DFT results

CoAuSi₄ in No. 166, +0.8% equibiaxial strain in (101̄0)
functional: GGA-PBE
volume: 15.5 Å³ per atom

cubic NaNbO₃
functional: GGA-PBE
volume: 12.6 Å³ per atom
expt.: volume 12.24 Å³/atom (diffraction)

Zintl phase NaTl, +3% equibiaxial strain in (110)
functional: PET-MAD-S 1.6 (machine-learned potential)
volume: 27.4 Å³ per atom
expt.: unstrained NaTl (Fd-3m): volume 26.19 Å³/atom (diffraction)

In2PSb in R3m, -1.2% uniaxial strain along [1-100]
functional: GGA-PBE
volume: 31.1 Å³ per atom

Pb₃CGe₂ in No. 8
functional: r²SCAN
volume: 27.2 Å³ per atom

ZrTa₃Nb₄N₈ in No. 156, +1.5% equibiaxial strain in (0001)
functional: PET-OMAD-S (machine-learned potential)
volume: 10.8 Å³ per atom

K₃RbSeTe₄ in No. 44, -1.5% equibiaxial strain in (001)
functional: GGA-PBEsol
volume: 40.0 Å³ per atom

RbAlVO₄ in No. 8
functional: PBE+U
volume: 17.7 Å³ per atom